Compound; Space group; System; Method; Remark; Result; lab value
MoWS3Se; P3m1, trigonal; As_Se (next to 3 Mo), on 1 of 6 sublattice sites; PBE+D3(BJ); doubtful; "total spin magnetic moment of the cell 0.274 Bohr magnetons; max. atomic spin moment m_s 0.044 Bohr magnetons"; -
α-SnO; P4/nmm, tetragonal; Ga_Sn, -0.75% (001) epitaxial strain, dopant fraction 1/16; PBE+D3(BJ); -; energy of substitution 0.55 eV; -
BeGePAs; R3m, rhombohedral; (11-20) face, slab thickness = 3.8 Å; GGA-PBE; -; EA 4.37 eV; -
Sc2GaN3; Cmc21, orthorhombic; Mg_Sc, on 1 of 12 sublattice sites; r2SCAN meta-GGA; -; "a 10.71 Å; unit cell dimension b 6.179 Å; unit-cell parameter c 4.567 Å; average distance from the impurity site to the 5 nearest atoms 2.210 Å; volume change per atom -0.426 %"; -
W6C5; C2/m; (110) surface, 8.7 Å film; PET-OMat-S (machine-learned potential); -; E_surf 1.84 J m⁻²; -
Ga4TeSeS2; Cm, monoclinic; free-standing 2D crystal, layer count 2; HSE06@PBE; doubtful; VBM depth below vacuum 6.00 eV; -
MgO; Fm-3m, cubic; (110) face, slab thickness = 6.0 Å; r2SCAN meta-GGA; -; "average nearest-neighbor distance 1.992 Å; distance between the top and bottom atomic planes of the slab 4.364 Å; shortest interatomic distance 1.985 Å"; -
YRu2P2; I4/mmm; (100) surface, 6.0 Å film; GGA-PBEsol; -; workfunction 4.25 eV; -
B2NAs; Pm, monoclinic; Si_B (site 6 of 6), 16.7% Si substitution; GFN1-xTB (tight binding); -; N(E) within ~0.4 eV of E_F 0.148 states/eV per atom; -
vacancy-ordered double perovskite Cs2GeCl6; Fm-3m; -; GGA-PBE; -; a 10.58 Å; a = 10.21 Å
antifluorite Mg2Sn; Fm-3m; (111) surface, 7.9 Å film; GGA-PBE; -; "average nearest-neighbor distance 2.883 Å; distance between the top and bottom atomic planes of the slab 5.297 Å; shortest interatomic distance 2.833 Å"; -
Sr3ZrTi2O9; P-3m1, trigonal; -; GGA-PBEsol; -; highest Γ-point phonon frequency of the simulation cell 845.0 cm⁻¹; -
Zr2CN; P4/mmm; (110) surface, 11.5 Å film; r2SCAN+SOC; -; workfunction 2.75 eV; -
NbC; F-43m, cubic; -; GGA-PBE; -; "a 4.836 Å; mass density 6.161 g cm⁻³; average nearest-neighbor distance 2.094 Å; shortest interatomic distance 2.094 Å"; NbC (cubic, Fm-3m): density 7.82 g/cm³ (298 K)
SiGe5N8; Pm, monoclinic; -; mBJ; -; "calculated largest E_g near the Fermi energy 3.977 eV; calculated highest occupied to lowest unoccupied eigenvalue gap 3.977 eV"; -
fcc Pd; -; (111) face, slab thickness = 11.4 Å; GGA-PBEsol; doubtful: it includes the strain energy of another functional's geometry; E_surf 1.68 J m⁻²; Pd (fcc, Fm-3m): mean surface energy 2.1 J/m²
Y5Ir3; P4/ncc, tetragonal; -; GGA-PBE; -; N(E) within ~0.4 eV of E_F 0.678 states/eV per atom; -
HfZrW2N4O4; P1; -; DFT-LDA; doubtful: it includes the strain energy of another functional's geometry; formation enthalpy -2.12 eV per atom; -
HfZrSi2O8; I-4m2, tetragonal; Bi_Si (site 1 of 2), on 1 of 6 sublattice sites; GGA-PBE; doubtful; energy of substitution 8.83 eV; -
SnGe2N4; P21/m, monoclinic; V_Sn×, 28-atom host supercell; GGA-PBEsol; doubtful: the moment doesn't fit the electron count, so bands are partly filled on this k-mesh; "total spin magnetic moment of the cell 3.449 Bohr magnetons; max. atomic spin moment m_s 0.690 Bohr magnetons"; -
rock salt HfN; Fm-3m, cubic; (001) face, slab thickness = 20.4 Å; GGA-PBE; -; workfunction 2.23 eV; HfN (Fm-3m): work function 3.7 eV
AlB2-type YB2; -; (11-20) face, slab thickness = 8.2 Å; optB88-vdW; doubtful: it includes the strain energy of another functional's geometry; E_surf 2.16 J m⁻²; -
YNbO4; P21; (100) surface, 15.3 Å film; GGA-PBE; -; VBM depth below vacuum 6.94 eV; -
RbKBa5Sr; Amm2; -; GGA-PBEsol; -; formation enthalpy 0.12 eV per atom; -
Mg3CdZn2O6; P3m1, trigonal; Cd_Mg× (site 1 of 3), 36-atom host supercell; PBE0@PBE; -; "calculated largest E_g near the Fermi energy 2.728 eV; calculated highest occupied to lowest unoccupied eigenvalue gap 2.728 eV"; -
TaAl3; -; film, in (100) orientation,, approx. thickness 8 Å, Ni instead of the outermost Al; GGA-PBE; -; N(E) within ~0.2 eV of E_F 0.924 states/eV per atom; -
MgPb; P4/mmm; (110) surface, 7.8 Å film; GGA-PBE; -; E_surf 0.42 J m⁻²; -
CdHgSeTe; R3m, rhombohedral; -; GGA-PBE; -; "a 4.549 Å; unit-cell parameter c 22.27 Å"; -
W3MoTe8; P-6m2; As substituting for Te (site 1 of 4), 12.5% As; r2SCAN meta-GGA; doubtful: the cells may differ in a second way, such as a distortion that only some of them made, so their differences needn't come from the stated change; "total spin magnetic moment of the cell 0.406 Bohr magnetons; max. atomic spin moment m_s 0.201 Bohr magnetons"; -
CoAg; P-6m2, hexagonal; (11-20) face, slab thickness = 5.3 Å; GGA-PBE; doubtful; spin polarization near E_F -63.99 %; -
InAl3O6; R3, rhombohedral; V_Al× (site 2 of 3), 40-atom host supercell; GGA-PBE; -; "average outward displacement of the defect's nearest neighbors 0.207 Å; maximum host-atom displacement 0.295 Å"; -
In2CO; R3m; (11-20) surface, 3.7 Å film; r2SCAN meta-GGA; -; calculated E_gap 0.63 eV; -